Hg4Zn3Te7 [Cm], In replacing Hg (site 4 of 4), site fraction 1/12 by PBEsol → calculated ε(lowest unoccupied) − ε(highest occupied) 0.000 eV
Zr5Mo [P4/mmm] by r2SCAN → a-axis length 3.348 angstrom, lattice constant c 11.67 angstrom, crystallographic density D_x 7.007 g cm⁻³, mean distance to the closest neighbouring atom 3.012 angstrom, smallest interatomic separation 2.852 angstrom
CdZn2S3 [Imm2] by HISS → calculated energy gap 3.2 eV
In5GaAs2Sb4 [Pm], P replacing Sb (site 4 of 4), site fraction 1/8 by PBEsol → energy of substitution 0.0 eV
BaGa4Al3 [P4/mmm] by PET-OMAD-S (machine-learned potential) → formation energy per atom -0.2 eV per atom
HfTa3V4C8 [Pm], Nb replacing vanadium (site 2 of 4), site fraction 1/8 by PET-OMat-S (machine-learned potential) → energy of substitution -0.1 eV
Sn3PO4F3 [P1], H replacing O (1-fold site), site fraction 1/12 by HSE06 → calculated largest spacing between adjacent energy levels near the Fermi level 2.744 eV, calculated ε(lowest unoccupied) − ε(highest occupied) 1.030 eV, net spin magnetization integrated over the cell 1 Bohr magnetons, largest on-site spin moment 0.054 Bohr magnetons [measured: undoped Sn3PO4F3 (R3): band gap = 4.31 eV (powder, 295 K, diffuse reflectance)]
Sc2PtPd, slab model of the (110) surface, thickness ~9 Å, Ni replacing the outermost Pd atoms by PBEsol → density of states within about 0.2 eV of the Fermi energy 0.587 states/eV per atom